Calculated properties

Compound; Space group; Case; Functional; Remark; Result; observed
Cs2SiAs2; #132; -; HSEsol; -; atomic volume 35.0 Å³/atom; Cs2SiAs2 (Ibam): volume 35.06 Å³/atom (diffraction)
Cs16Ag7In8RhCl48; #225; -; HSEsol; -; atomic volume 28.1 Å³/atom; -
Mn2Ti3SnO12; #4; -; r2SCAN+U; -; heat of formation -2.56 eV/atom; -
Zr5RuSb2; #140; -; DFT (r2SCAN); -; total magnetic moment per atom 0.00 Bohr magnetons per atom; -
Ca2SnO4; #55; (111) surface; DFT (r2SCAN); on (111), next to Ca and O; r²SCAN co-adsorption energy of adjacent H2 fragments -0.33 eV; -
CsLaS2; #166; -; DFT (r2SCAN); -; "crystallographic density Dx 4.24 g/cm³; cohesive energy of the solid 4.81 eV/atom"; -
Ag5Bi4Se4S5; I4/mmm; (001) surface; r2SCAN+rVV10; -; E_vac − EF 4.57 eV; -
SbO(PO4); #15; (11-2) surface; r2SCAN+rVV10; -; surface energy 1.29 J/m²; -
pyrochlore Ca2Sb2O7; -; (331) surface; DFT (r2SCAN); may be polar; surface energy 1.68 J/m²; -
Ca6ZnMnZr8O24; #146; -; DFT (r2SCAN); -; heat of formation -3.39 eV/atom; -
IrAsS; #29; -; DFT (r2SCAN); -; "minimum directional electron effective mass 0.65 m_e; largest principal value of the conduction-band effective mass tensor 0.73 m_e; vertical energy gap from the conduction band edge to the next band up 0.81 eV; minimum energy separation to the next conduction band for states near the CBM 0.67 eV; abs(Ec↑ − Ec↓) 0.00 eV; hole effective mass in the lightest direction 0.75 m_e"; -
Cs4ZnSe3; #2; neutral V_Zn, Zn-rich; r2SCAN+rVV10; -; formation energy 2.41 eV; -
BaSr5Al20Si4; #123; -; DFT (r2SCAN); -; "surface energy for the energetically favored orientation and termination 0.39 J/m²; work function ϕ of the energetically favoured termination of the easiest-to-form crystal face 2.00 eV"; -
Al35NbN36; #156; -; DFT (r2SCAN); -; bulk modulus B 208 GPa; -
Pt4CuBe2; #139; -; DFT (r2SCAN); -; heat of formation -0.54 eV/atom; -
KNbTe2; #194; -; hybrid DFT (HSE06); -; "calculated direct band gap 1.07 eV; calculated band gap with SOC 0.92 eV"; -